DFT results

PBE run on tetragonal Co-Ni-Al compound Co4NiAl5 (P4/m), -1.2% biaxial strain in the (001) plane finished: mean atomic volume = 12 Å3/atom
MS2 run on hexagonal Mn5Si3 (P63/mcm) finished: density of states within about 0.4 eV of the Fermi energy = 0.528 states/eV per atom, spin polarisation in the vicinity of the Fermi level = -12.24 %, maximum site-projected spin moment = 3.124 Bohr magnetons; vs experiment: ordered moment = 2.3 μB (for Mn, the largest of the sites' moments)
PBEsol run on orthorhombic NbTi3O8 (niobium titanium oxide) (C222) (remark: doubtful: it includes the strain energy of another functional's geometry) finished: formation energy per atom = -3.0 eV per atom
PBE+D3(BJ) run on monoclinic PdNiTe4 (palladium nickel telluride) (P2/m), +0.75% shear strain between [010] and [100] finished: ⟨d_NN⟩ = 2.606 Å, minimum first-shell coordination distance d_min of Te = 2.582 Å, longest Te bond length in the first coordination shell = 2.699 Å
r2SCAN+D3(BJ) run on hexagonal MoWS2Se2 (P-6m2), -0.5% uniaxial strain along [1-100] finished: strain-induced change in total energy = 0.348 meV/atom, uniaxial normal stress (compression negative) = -1.054 GPa
PBE+D3(BJ) run on trigonal HfTi4Se10 (hafnium titanium selenide) (P-3m1), -1.6% biaxial strain in the (0001) plane finished: unit-cell parameter a = 3.478 Å, lattice parameter c = 29.59 Å, density ρ = 6.211 g/cm3, ⟨d_NN⟩ = 2.558 Å, minimum first-shell coordination distance d_min of Ti = 2.540 Å, longest Ti bond length in the first coordination shell = 2.541 Å
r2SCAN+D3(BJ)-ATM run on rhombohedral LaBiAl2O6 (lanthanum bismuth aluminum oxide) (R32) finished: formation energy per atom = -3.0 eV per atom
LDA run on monoclinic Ga3Al2P5 (gallium aluminum phosphide) (Cm), -3% uniaxial strain along [100], other dimensions held finished: strain-induced change in total energy = 10.38 meV/atom, uniaxial normal stress (compression negative) = -5.551 GPa
PBEsol run on tetragonal SnSi4Ge5 (I-4m2), -1% uniaxial strain along [001] finished: unit-cell parameter a = 4.006 Å, lattice parameter c = 27.97 Å, density ρ = 4.397 g/cm3, ⟨d_NN⟩ = 2.426 Å, minimum first-shell coordination distance d_min of Ge = 2.403 Å, longest Ge bond length in the first coordination shell = 2.577 Å
LDA run on trigonal Pb5Ge2Si5 (P3m1), on the lattice of Sn5Ge2Si5 finished: density of states within about 0.4 eV of the Fermi energy = 0.377 states/eV per atom
PBE+U run on double perovskite OsCoCa2O6 finished: formation energy per atom = -2.3 eV per atom
PBE run on Li2TaVO6 (R3), +1% uniaxial strain along [0001] finished: unit-cell parameter a = 5.093 Å, lattice parameter c = 13.84 Å, density ρ = 5.475 g/cm3, ⟨d_NN⟩ = 1.864 Å, minimum first-shell coordination distance d_min of Ta = 1.878 Å, longest Ta bond length in the first coordination shell = 1.878 Å
PBEsol run on orthorhombic SnSrRb2IBr5 (Pmmm), at 0.5 GPa finished: mean atomic volume = 40 Å3/atom
HSE06 run on orthorhombic In3PAs2 (C2221) finished: computed electronic band gap = 0.7 eV; vs experiment: In3PAs2 (alloy, F-43m): band gap = 0.7 eV (0 K, transmission edge and photoluminescence)
HSE06@PBE run on trigonal Li2Sr2Mg2O5 (lithium strontium magnesium oxide) (P-3m1) finished: computed minimum direct band gap = 5.298 eV
PBE run on rutile MoO2 (P42/mnm), +2.4% uniaxial strain along [001] finished: unit-cell parameter a = 4.629 Å, lattice parameter c = 3.273 Å, density ρ = 6.058 g/cm3, ⟨d_NN⟩ = 2.007 Å, minimum first-shell coordination distance d_min of Mo = 2.007 Å, longest Mo bond length in the first coordination shell = 2.069 Å; vs experiment: unstrained MoO2 (P21/c): density = 6.47 g/cm³ (given as specific gravity); unstrained MoO2 (P42/mnm): a = 4.847, c = 2.814 Å (diffraction)